First-principles data

Compound & Space group & System & Theory & Remark & Result & measured \\
\hline
B2 Co2 Fe1 & P4/mbm, No. 127 & - & GGA-PBEsol & without LO-TO splitting & top optical phonon 679 cm-1 & - \\
Li1 Nb1 O3 & R3m, No. 160 & - & MACE-MPA-0 (machine-learned potential) & - & volume 13.1 Å³/atom & Li1 Nb1 O3 (R3c): volume 10.62 Å³/atom (diffraction) \\
Ba2 Cu1 O3 & Immm, No. 71 & (001) biaxial strain, ε = +2.4% & GGA-PBEsol & - & reflectance at 589 nm 15.48 %; refractive index at 589 nm 2.198; extinction coefficient at 589 nm 0.418; refractive index at 193 nm 2.195; extinction coefficient at 193 nm 0.763 & - \\
O4 Ta1 Y1 & P-4m2, No. 115 & under 7.5 GPa pressure & r²SCAN & - & volume 11.0 Å³/atom & O4 Ta1 Y1 (P2/c) at ambient pressure: volume 12.21 Å³/atom (diffraction) \\
Ag3 Au1 Zn1 & C2/c, No. 15 & - & GGA-PBEsol & - & energy of formation -0.07 eV/atom & - \\
Al5 Co4 Ir1 & P4/mmm, No. 123 & - & GGA-PBEsol & - & lowest optical phonon at the zone centre (negative if imaginary) 87.47 cm⁻¹ & - \\
Al2 Cu1 Ni1 & Imm2, No. 44 & (001) biaxial strain, ε = +3% & r²SCAN & - & lattice constant a 2.828 Å; lattice constant b 8.038 Å; lattice constant c 4.610 Å; density 5.584 g/cm³; mean distance to the nearest neighbour 2.524 Å; shortest distance from Al to its first shell of neighbours 2.519 Å & - \\
Fe1 Pt5 & C2/m, No. 12 & - & PET-OMat-S (machine-learned potential) & - & lowest optical phonon at the zone centre (negative if imaginary) 70.27 cm⁻¹ & - \\